Crystal & Symmetry & Case & lab value & Theory & Remark & Result \\
\hline
Cr1 V3 & Fm$\bar{3}$m & - & - & GGA-PBEsol & - & bulk modulus B 217 GPa \\
Ag5 O3 Zr1 & P31m & - & - & AM05 & - & volume per atom 15 Å^3/atom \\
Hg2 Se1 Sn2 Te3 & R3m & - & - & r2SCAN+rVV10 & - & E$_{form}$ -0.2 eV atom⁻¹ \\
S3 Se1 Sr4 & Pm$\bar{3}$m & - & - & GGA-PBEsol & - & average electron effective mass 0.39 m0 \\
HfO2 & Pbcn & - & HfO2 (phase not stated): thermal conductivity 1.73 W/(m K) (ceramic, density 9.0 g/cm3) & PET-OMAD-S (machine-learned potential) & - & average lattice thermal conductivity at 300 K 9.720 W/(m K); isotropic average of the lattice thermal conductivity tensor at 300 K in the absence of isotopic disorder 9.754 W/(m K) \\
Ca1 O4 W1 & I4$_1$/a & under uniaxial strain of +1% in the [001] direction & unstrained Ca1 O4 W1 (I41/a): volume 13.03 Å³/atom (diffraction) & r²SCAN & - & volume per atom 13 Å^3/atom \\
Mo1 Re1 S4 & Amm2 & - & - & r2SCAN+D3(BJ) & - & wavenumber of the lowest-lying optical phonon at the Brillouin zone centre (negative if imaginary) 134.5 cm-1 \\
As1 In1 Li1 & P$\bar{3}$m1 & in the unit cell of LiInP & - & HSE & - & calculated band-gap energy 0.7 eV \\
P4Se3O4 & Amm2 & - & - & r2SCAN+D3(BJ) & doubtful: it includes the strain energy of another functional's geometry & E$_{form}$ -0.6 eV atom⁻¹ \\
Zr2VFe3 & R-3m & at 16 GPa & - & MS-PBEl & doubtful & volume per atom 13 Å^3/atom \\
O5 Ta2 & Cmmm & - & - & HSE & - & maximum first-shell bond length around oxygen 2.198 Å \\
BaPt2P4 & Immm & - & - & HSE & - & volume per atom 20 Å^3/atom \\
Li1 S8 & P$\bar{1}$ & - & - & optB88-vdW & without LO-TO splitting & highest phonon wavenumber at q = 0 (without LO–TO splitting) 651 cm-1 \\
baddeleyite-type TaNO & - & - & - & SevenNet-0 (machine-learned potential) & - & E$_{form}$ -2.0 eV atom⁻¹ \\
Ru2 Sb1 Ti1 & P4/mmm & - & - & HSE & - & calculated band-gap energy 0.0 eV \\
Al1 Co5 In2 & I4/mmm & - & - & WC & - & N(E) within ~0.4 eV of E$_F$ 1.096 states/eV per atom; degree of spin polarisation around E$_F$ -48.03 %; highest spin magnetic moment among all atomic sites 1.845 μB \\
Al2B3P4As & R3m & - & - & PET-OMAD-S (machine-learned potential) & - & wavenumber of the lowest-lying optical phonon at the Brillouin zone centre (negative if imaginary) 68.12 cm-1 \\
Hf3CN & R3m & - & - & GGA-PBEsol & - & room-temperature resistivity 81 μΩ·cm \\
AuCuGa2Te3Se & Cm & - & - & HISS & - & calculated band-gap energy 0.7 eV \\
Au4 Mo3 Ru4 Ta1 & Imm2 & - & - & r²SCAN & - & E$_{form}$ 0.1 eV atom⁻¹ \\
Li2CdGeSe2Te2 & Fmm2 & - & - & HSE & - & calculated minimum direct energy gap 1.427 eV \\
Ge5 Si1 & I$\bar{4}$m2 & +1.6% biaxial strain parallel to (001) & - & HSE & - & strain perpendicular to the (001) plane -0.969 % \\
TiW2Ru & Immm & - & - & HSE & - & N(E) within ~0.2 eV of E$_F$ 0.422 states/eV per atom; Fermi velocity averaged over the Fermi surface 6.462 10⁵ m/s \\
KScSe2 & R-3m & - & - & AM05 & - & volume per atom 26 Å^3/atom \\